Computed values

Task: estimate the PET-OMAD-S (machine-learned potential) result for Mg₂SbTe₂ (space group P6₃/mmc) (remark: doubtful: it includes the strain energy of another functional's geometry).
Answer: enthalpy of formation -0.30 eV per atom

Task: estimate the SCAN result for CdCoO₂ (space group Pmmm) (4.5 GPa).
Answer: net magnetic moment μ 0.00 μB per atom

Q: What does GLLB-SC give for GeHfO₈Si₂ (space group Imm2)?
A: The direction-averaged hole mass m_h (harmonic mean) is 1.893 mₑ.

Measurements on unstrained HfMn6Sn6 (P6/mmm) find an ordered moment of 2.18 μB (powder, for Mn, 2 K, neutron diffraction).
Q: What does WC give for HfMn₆Sn₆ (space group P6/mmm) (+1.5% (0001) biaxial strain)?
A: The near-Fermi-level density of states (DOS, window half-width ≈ 0.4 eV) is 0.584 states/eV per atom, the spin polarization near the Fermi level is -4.44 % and the maximum site-projected spin moment is 2.380 μ_B.

Q: What does PBE give for As₆Fe₆SrTb₂ (space group Immm)?
A: The enthalpy of formation is -0.58 eV per atom.

Q: What does r2SCAN+rVV10 give for alpha-mercury(I) molybdate (+2.4% [001] uniaxial strain)?
A: The direction-averaged hole mass m_h (harmonic mean) is 0.570 mₑ, the strain energy E_s is 1.743 meV per atom and the uniaxial stress (tension positive) is 1.552 GPa.

Q: What does LDA give for Cd₂SeTe (space group R3m) (lattice fixed to that of Hg₂SeTe)?
A: The C44 is 13.61 GPa, the Poisson's ratio (Voigt–Reuss–Hill average) is 0.346, the longitudinal wave velocity of the polycrystalline aggregate is 3.397 km/s, the polycrystalline transverse sound velocity is 1.647 km/s and the elastic-constant Debye temperature T_D is 175.4 K.

Task: estimate the PBE result for NaSSbTe (space group Pmm2) (4 GPa) (remark: doubtful).
Answer: near-Fermi-level density of states (DOS, window half-width ≈ 0.4 eV) 0.216 states/eV per atom

Task: estimate the vdW-DF-cx result for MoReS4 (space group R3m).
Answer: calculated VBM–CBM gap 0.00 eV

Task: estimate the SevenNet-l3i5 (machine-learned potential) result for Au2AgGa (space group P-6m2) (remark: doubtful: it relaxed to a cell whose proportions differ from the given one's by over 8%).
Answer: isotropic shear modulus μ (Hill approximation) 11.54 GPa, Hill Young's modulus E_H 33.28 GPa, C11 94.00 GPa, C12 84.49 GPa, C13 102.8 GPa and C33 173.7 GPa

Q: What does PET-MAD-S 1.6+D3(BJ) (machine-learned potential) give for S₄Se₄TiZr₃ (space group P3m1)?
A: The lowest q = 0 optical phonon frequency ν_opt (minus sign if imaginary) is 18.28 cm^-1.

Q: What does PBEsol give for Ag2Ni3Sn2 (space group Cm) (-4.5% biaxial strain in the (010) plane)?
A: The a-axis length is 11.41 Å, the cell length b is 4.229 Å, the lattice constant c is 4.920 Å, the density ρ is 9.562 g/cm^3, the average nearest-neighbor distance is 2.443 Å and the shortest center-to-vertex distance in the Ag coordination polyhedron is 2.521 Å.

Q: What does PBEsol give for GeSn (space group Imm2) (+1% [010] uniaxial strain)?
A: The near-Fermi-level density of states (DOS, window half-width ≈ 0.2 eV) is 0.092 states/eV per atom, the strain energy E_s is 0.592 meV per atom and the uniaxial stress (tension positive) is 0.735 GPa.

Q: What does PBEsol give for HgP4 (space group P21/c)?
A: The calculated VBM–CBM gap is 0.43 eV.

Q: What does mBJ give for O₂PbZn (space group P4mm) (+1.2% [110] uniaxial strain)?
A: The calculated VBM–CBM gap is 2.44 eV.

Q: What does LDA give for O₈Si₃Sn (space group C2)?
A: The V/N is 12.7 Å³/atom.